KTlO2 (potassium thallium oxide) (R-3m) by r2SCAN -> mean atomic volume 15.7 Å3/atom
In2WO6 (indium tungsten oxide) (P42/mnm) by r2SCAN -> mean atomic volume 12.3 Å3/atom
TlYbS2 (thallium ytterbium sulfide) (R-3m) by r2SCAN -> mean atomic volume 25.3 Å3/atom
Na3Mn2SbO6 (C2/m) by r2SCAN+U -> mean atomic volume 11.7 Å3/atom [measured: volume = 11.72 Å³/atom (298 K, diffraction)]